Simulation summary

When V₂B (I4/mcm, no. 140) is calculated with GGA-PBEsol, the electronic DOS in a window of about ±0.4 eV centered on the Fermi energy is 0.592 states/eV per atom, the Voigt–Reuss–Hill shear modulus is 203.9 GPa, the VRH-averaged elastic modulus E is 484.2 GPa, the stiffness matrix element C11 is 516.9 GPa, the stiffness matrix element C12 is 99.62 GPa and the stiffness matrix element C13 is 157.7 GPa. When Fe₄LaSr₃C₄ (I4mm, no. 107) (at the lattice parameters of Ca₃LaFe₄C₄) is calculated with PBEsol+SOC, the electronic DOS in a window of about ±0.4 eV centered on the Fermi energy is 0.824 states/eV per atom. When ordered Ta₁.₅Nb₀.₅Mn (Fmm2, no. 42) is calculated with GGA-PBEsol, the electronic DOS in a window of about ±0.4 eV centered on the Fermi energy is 1.220 states/eV per atom, the Voigt–Reuss–Hill shear modulus is 37.97 GPa, the VRH-averaged elastic modulus E is 107.7 GPa, the maximum zone-centre phonon frequency ω_max of the modelled cell is 265.2 cm^-1, the formation energy referenced to the I4/mcm phases of Nb₂Mn and Ta₂Mn is -1.134 meV per atom and the Poisson's ratio (Hill) is 0.419. When Mn₂CaP₂ (I4/mmm, no. 139) is calculated with PBEsol+SOC, the electronic DOS in a window of about ±0.4 eV centered on the Fermi energy is 0.768 states/eV per atom, the maximum spin magnetic moment on a single atom is 1.022 Bohr magnetons and the magnitude of the largest atomic orbital magnetic moment is 0.011 Bohr magnetons. As measured, Mn2CaP2 (P-3m1) has an ordered moment of 4.2 μB (single crystal, for Mn, 6 K, single-crystal neutron diffraction). When NiMn₃Y₂Ge₄ (C222, no. 21) is calculated with GGA-PBEsol, the electronic DOS in a window of about ±0.4 eV centered on the Fermi energy is 0.689 states/eV per atom, the spin polarisation of the electronic states near the Fermi level is -9.42 %, the Voigt–Reuss–Hill shear modulus is 63.02 GPa, the VRH-averaged elastic modulus E is 161.8 GPa, the maximum zone-centre phonon frequency ω_max of the modelled cell is 316.1 cm^-1 and the maximum spin magnetic moment on a single atom is 2.276 Bohr magnetons. When Cr₅W (Cmmm, no. 65) is calculated with TM (remark: doubtful: the run may have ended in a false, metastable or unconverged electronic or spin state), the electronic DOS in a window of about ±0.4 eV centered on the Fermi energy is 0.834 states/eV per atom and the maximum spin magnetic moment on a single atom is 0.000 Bohr magnetons. We ran TM on CrVB₄ (Pmmm, no. 47) and found that its electronic DOS in a window of about ±0.4 eV centered on the Fermi energy is 0.424 states/eV per atom, its spin polarisation of the electronic states near the Fermi level is 7.91 % and its maximum spin magnetic moment on a single atom is 1.314 Bohr magnetons. When Al₂Zn₆Mg₃Li (R3m, no. 160) is calculated with GGA-PBEsol, the electronic DOS in a window of about ±0.4 eV centered on the Fermi energy is 0.289 states/eV per atom, the Voigt–Reuss–Hill shear modulus is 28.67 GPa, the VRH-averaged elastic modulus E is 75.23 GPa, the maximum zone-centre phonon frequency ω_max of the modelled cell is 363.4 cm^-1, the formation energy referenced to the R3̄m phases of Mg₂Zn₃Al and Li₂Zn₃Al is -8.836 meV per atom and the Poisson's ratio (Hill) is 0.312. When Bi₃GaIn₂Cd₃S₃ (Cm, no. 8) is calculated with GGA-PBEsol, the electronic DOS in a window of about ±0.4 eV centered on the Fermi energy is 0.101 states/eV per atom. We ran GGA-PBEsol on divanadium hydride (I4₁/amd, no. 141) and found that its electronic DOS in a window of about ±0.4 eV centered on the Fermi energy is 0.714 states/eV per atom. When Al₃Pt₄Ge (Pm, no. 6) is calculated with r²SCAN, the electronic DOS in a window of about ±0.4 eV centered on the Fermi energy is 0.314 states/eV per atom and the maximum zone-centre phonon frequency ω_max of the modelled cell is 355.1 cm^-1. We ran r²SCAN on AgCu₂Ni (P2/m, no. 10) and found that its electronic DOS in a window of about ±0.4 eV centered on the Fermi energy is 0.562 states/eV per atom, its spin polarisation of the electronic states near the Fermi level is -39.83 % and its maximum spin magnetic moment on a single atom is 0.510 Bohr magnetons.